Computed values

According to HSE06, SnSr2 in Pnma has a theoretical minimum direct energy gap of 0.53 eV and a theoretical E_g (with SOC) of 0.50 eV.
According to HSE06, Cd2GeP4Sn in I-4 has a theoretical minimum direct energy gap of 1.47 eV.
At the HSE06 level, GaSe3Si in P-31m shows a theoretical minimum direct energy gap of 1.98 eV and a theoretical E_g (with SOC) of 1.57 eV.
At the HSE06 level, Ba(OH)2·3H2O in Pnma shows a theoretical minimum direct energy gap of 6.62 eV.
At the HSE06+D3 level, indium monotelluride in R3m shows a theoretical minimum direct energy gap of 1.00 eV, a theoretical E_g (with SOC) of 0.76 eV, a crystal density of 5.94 g/cm3 and a decomposition energy ΔE_d (compound minus competing phases) of -22 meV per atom. In experiments on InTe (I4/mcm), the band gap is 0.22 eV (polycrystal, optical absorption). In experiments on InTe (tetragonal TlSe-type, I4/mcm), the band gap is 0.4 eV (77 K, scanning tunnelling spectroscopy). In experiments on InTe (tetragonal, I4/mcm), the density is 6.29 g/cm³.
At the HSE06 level, SrNdCuS3 in Pnma (remark: 4f levels left out) shows a theoretical minimum direct energy gap of 1.91 eV. Experiment gives it a band gap of 1.94 eV (powder, diffuse reflectance).
According to HSE06, dibarium trisilicate in P21 has a theoretical minimum direct energy gap of 6.28 eV.
According to HSE06, Cs2I6Ta in Fm-3m has a theoretical minimum direct energy gap of 1.26 eV.